According to GGA-PBE, karrooite (magnesium dititanate) (+2% biaxial strain in the (001) plane, other dimensions held) has a mean distance to the nearest neighbour of 1.924 Å, a shortest distance from Mg to its first shell of neighbours of 2.062 Å and a longest distance from Mg to its first shell of neighbours of 2.235 Å. At the PET-MAD-S 1.6 (machine-learned potential) level, Cu6TeSe5 (P3m1, No. 156) (+2% biaxial strain in the (0001) plane, other dimensions held) shows an energy relative to the unstrained cell of 6.798 meV/atom and a mean in-plane stress, positive in tension of 2.883 GPa. At the GW (G0W0 from PBE) level, Ca2NH (calcium nitride hydride) (P-3m1, No. 164) shows a calculated band gap of 2.60 eV. According to LDA, TiNbSi4 (Pmma, No. 51) has a density of states within about 0.4 eV of the Fermi level of 0.369 states/eV per atom. At the LAK level, Nb2CO (P-6m2, No. 187) (at 15 GPa) shows a calculated band gap of 0.00 eV. According to r2SCAN+rVV10, AgTaO3 (silver tantalate) (Cmcm, No. 63) has a calculated smallest direct gap of 2.015 eV. According to GGA-PBE, V4CP2 (P-62m, No. 189) (-4.5% uniaxial strain along [11-20], other dimensions held) has a mean distance to the nearest neighbour of 2.098 Å, a shortest distance from C to its first shell of neighbours of 1.971 Å and a longest distance from C to its first shell of neighbours of 2.080 Å. At the GGA-PBEsol level, CoAg (Pm-3m, No. 221) shows a net moment of 0.80 μB/atom. According to PET-MAD-S 1.6 (machine-learned potential), InHF2 (P4/mmm, No. 123) has an energy of formation of -1.76 eV/atom. At the MACE-MPA-0 (machine-learned potential) level, BaCo2CN (Fmmm, No. 69) (-1.5% biaxial strain in the (001) plane) shows an energy relative to the unstrained cell of 7.620 meV/atom and a mean in-plane stress, positive in tension of -4.873 GPa. At the rVV10 level, B2NAs (C2/m, No. 12) shows a density of states within about 0.2 eV of the Fermi level of 0.149 states/eV per atom. At the GGA-PBEsol level, ordered Ga0.5Al0.5N (Pmn21, No. 31) (+3% biaxial strain in the (100) plane, other dimensions held) shows a mean distance to the nearest neighbour of 1.940 Å, a shortest distance from N to its first shell of neighbours of 1.929 Å and a longest distance from N to its first shell of neighbours of 2.002 Å. According to HSE, cubic BaFeO3 (Pm-3m) has a net moment of 0.80 μB/atom. In experiments on BaFeO3 (Pm-3m), the saturation moment per atom is 0.7 μB (cubic perovskite, powder, in a saturating field, magnetisation). At the GGA-PBE level, Li8SiGeO8 (Amm2, No. 38) (+1% uniaxial strain along [010]) shows a hole mass (harmonic mean over directions) of 2.832 m_e, an energy relative to the unstrained cell of 0.331 meV/atom and a uniaxial stress, positive in tension of 1.407 GPa. At the PET-OMAD-S (machine-learned potential) level, ordered In0.75Ga0.25S (I422, No. 97) (remark: without LO-TO splitting) shows a top optical phonon of 335 cm-1. At the PET-OMat-S (machine-learned potential) level, Ti2TaC2N (I4mm, No. 107) shows an energy of formation of -1.12 eV/atom.